Benchmark for tetragonal GeP (I4mm)

Lattice constant c. Calculations give 5.707 Å with rev-vdW-DF2 and 5.723 Å with r²SCAN. Measurements give 5.581 Å (powder, X-ray diffraction).

Lattice constant a. Calculations give 3.56 Å with rev-vdW-DF2 and 3.535 Å with r²SCAN. Measurements give 3.544 Å (tetragonal high-pressure phase (distorted NaCl), quenched, X-ray precession photographs).

Density. Calculations give 4.757 g/cm³ with rev-vdW-DF2, 4.92 g/cm³ with PBEsol, 4.81 g/cm³ with r²SCAN and 4.88 g/cm³ with r2SCAN+D4. In the lab it is 4.9 g/cm³ (tetragonal high-pressure phase (distorted NaCl), quenched, X-ray density).